Simulation summary

- face-centered cubic columbium: PBEsol average DOS within approximately ±0.2 eV of the Fermi level 1.505 states/eV per atom, mean Fermi speed 4.989 10⁵ m/s
- MgCdZn₂O₄ (P3m1): PBE V/N 13.4 Å³ per atom
- CuPt-ordered InAlP2 (R3m), -1.2% biaxial strain in the (0001) plane: PW91 electron band mass 0.31 mₑ
- TaSbSe5 (I4mm): PBEsol calculated energy band gap 0.00 eV
- Pt₃Co₂Ni (Cmmm): EAM (force field) (remark: without LO-TO splitting) top zone-centre optical mode 245 cm⁻¹
- FeIrNi (Imm2): MACE-MPA-0 (machine-learned potential) (remark: not the ground state; without LO-TO splitting) top zone-centre optical mode 202 cm⁻¹
- Rb₂GeS₃ (C2/m), +3% (001) biaxial strain: PBEsol strain energy per atom 3.928 meV atom⁻¹, mean in-plane normal stress in the tension-positive convention 0.834 GPa
- InGaAsSb (Pmm2), +3% (001) biaxial strain: PET-MAD-S 1.6 (machine-learned potential) wavenumber of the lowest-lying optical phonon at the Brillouin zone centre (negative if imaginary) 59.18 cm⁻¹
- WS₂ (tungsten(IV) sulfide), freestanding sheet: HSE06 E_vac − E_CBM 3.79 eV
- ordered Sn₀.₅Ge₀.₅O₂ (Cmmm): r2SCAN (remark: without LO-TO splitting) top zone-centre optical mode 808 cm⁻¹
- PbSi₇ (Pm): LDA (remark: doubtful: it includes the strain energy of another functional's geometry) heat of formation 0.17 eV/atom
- MoO₃ (molybdic anhydride) (Cmcm), at a pressure of 2 GPa: optB88-vdW calculated energy band gap 0.00 eV; vs expt.: MoO3 (orthorhombic layered, Pnma) at ambient pressure: band gap 3.0 eV